Calculated properties

Crystal & Space group & Case & Functional & Remark & Result & observed \\
\hline
Au₃Sn & Fm3̄m & - & TPSS & - & density of electronic states g(E) within roughly 0.2 eV on either side of the Fermi level 0.210 states/eV per atom; mean magnitude of the group velocity on the Fermi surface 10.88 10⁵ m/s & - \\
rock-salt zinc telluride & Fm3̄m & - & DFT (LDA) & - & density of electronic states g(E) within roughly 0.2 eV on either side of the Fermi level 0.488 states/eV per atom; mean magnitude of the group velocity on the Fermi surface 6.962 10⁵ m/s & - \\
Mn₂AlP₃ & P6̄m2 & under 9 GPa & DFT (LDA) & - & density of electronic states g(E) within roughly 0.2 eV on either side of the Fermi level 0.765 states/eV per atom & - \\
Sr₂TiNbO₆ & P4/mmm & - & PW91 & - & density of electronic states g(E) within roughly 0.2 eV on either side of the Fermi level 0.208 states/eV per atom & - \\
WTiSSe₃ & P3m1 & - & MS2 & - & density of electronic states g(E) within roughly 0.2 eV on either side of the Fermi level 0.142 states/eV per atom & - \\
VMoN₂ & P4/mmm & - & DFT (LDA) & - & density of electronic states g(E) within roughly 0.2 eV on either side of the Fermi level 0.870 states/eV per atom; mean magnitude of the group velocity on the Fermi surface 3.766 10⁵ m/s; maximum local spin moment 0.000 Bohr magnetons & - \\
WCrGe₂Si₂ & Amm2 & - & PW91 & doubtful & density of electronic states g(E) within roughly 0.2 eV on either side of the Fermi level 0.171 states/eV per atom & - \\
Se (elemental selenium) & Pm3̄m & - & PBE+D3(BJ) & - & density of electronic states g(E) within roughly 0.2 eV on either side of the Fermi level 0.486 states/eV per atom; mean magnitude of the group velocity on the Fermi surface 16.07 10⁵ m/s; structural energy difference relative to the P3121 form 102.1 meV/atom & - \\
NbTaC₂ & R3̄m & at the lattice parameters of HfTaC₂ & DFT-PBE & - & density of electronic states g(E) within roughly 0.2 eV on either side of the Fermi level 0.380 states/eV per atom & - \\
TiS₂ (titanium disulphide) & P3̄m1 & - & GFN1-xTB (tight binding) & doubtful: it relaxed to a cell whose proportions differ from the given one's by over 8% & density of electronic states g(E) within roughly 0.2 eV on either side of the Fermi level 0.361 states/eV per atom; mean magnitude of the group velocity on the Fermi surface 0.994 10⁵ m/s; isotropic shear modulus μ (Hill approximation) 15.53 GPa; Young's modulus E in the Hill approximation 42.00 GPa; structural energy difference relative to the Fd3̄m form -43.05 meV/atom; Poisson's ratio ν_H in the Hill approximation 0.352 & - \\
L12 Fe₃Pt & - & - & DFT-PBE & - & density of electronic states g(E) within roughly 0.2 eV on either side of the Fermi level 1.128 states/eV per atom; spin polarisation near the Fermi level -37.96 %; maximum local spin moment 2.598 Bohr magnetons & ordered moment = 2.7 μB (for Fe) \\
TiWO₅ & Amm2 & -3.6% (001) biaxial strain & DFT (r2SCAN) & - & density of electronic states g(E) within roughly 0.2 eV on either side of the Fermi level 0.078 states/eV per atom & - \\